crystal, space group, method, volume per atom [Å³/atom], experiment
bismuth selenide Bi₁₆Se₃, R3̄m, r²SCAN+rVV10, 34, -
intermetallic Rh₂Pt₇, P3̄1m, r²SCAN+rVV10, 15, -
NbIBr₂Cl, Immm, r²SCAN+rVV10, 30, -
Ga₃Sc₂La₃O₁₂ garnet, -, r²SCAN, 13, -
Y₃P₂Te, P3̄m1, r²SCAN, 25, -
Hg2Zn2TeS3, C2, r²SCAN+rVV10, 24, -
Mg₄Fe₃GaO₁₆B₄, Pm, r²SCAN+U, 10, -
hafnium molybdenum nitride HfMoN, P4/nmm, r²SCAN, 13, -
TaFeAs, Pnma, r²SCAN, 14, -
intermetallic MoCr₃, Cmcm, LDA, 12, -
HgAg₂SiTe₃S, Cm, r²SCAN+rVV10, 28, -
matlockite-type BiOI, -, rev-vdW-DF2, 25, volume = 24.16 Å³/atom (diffraction)
lithium strontium zinc germanide Li₂SrZn₂Ge₂, R3̄m, r²SCAN, 19, -
strontium tin oxide Sr₃Sn₂O₇, Cmcm, r²SCAN, 14, volume = 14.12 Å³/atom (diffraction)
Al₂ZnGeN₄, Pmn2₁, r²SCAN, 11, -
palladium gallium telluride Pd₂GaTe, Pmmn, r²SCAN+rVV10, 19, -
intermetallic Ru₅Ir, P6̄2m, r²SCAN+rVV10, 13, -
tin molybdenum oxide SnMoO₂, C2/m, r²SCANh, 15, -
cesium oxide CsO₃, P2₁/c, r²SCAN+U, 20, -
rubidium sodium gallium fluoride Rb₂NaGaF₆, Fm3̄m, HSE06, 15, -
tantalum chromium carbide Ta₂Cr₂C₃, R3̄m, r²SCAN, 11, -
yttrium aluminum selenide YAlSe₃, P2₁/c, HSE06, 28, -
intermetallic Fe₅Co₄, I4/mmm, r²SCAN, 11, -
iron oxide Fe₁₅O₁₆, P1, r²SCAN+U, 11, -
strontium beryllium oxide Sr₂BeO₃, Cmce, r²SCAN, 13, -
ordered MgSe₀.₇₅S₀.₂₅, Pmm2, r²SCAN+rVV10, 25, -
zinc beryllium telluride ZnBeTe₂, P4̄m2, r²SCAN, 26, -
cesium copper zirconium sulfide CsCuZrS₃, Cmcm, r²SCAN, 24, -
yttrium germanide Y₂Ge, Pnma, r²SCAN, 26, -
strontium silicide SrSi₂, P3̄m1, r²SCAN, 23, SrSi2 (P4332): volume = 23.26 Å³/atom (diffraction)
ordered Mg₀.₇₅Zn₀.₂₅Te, P4̄3m, HSE06, 33, -
GeAs₄Se₇, P3̄m1, rev-vdW-DF2, 23, -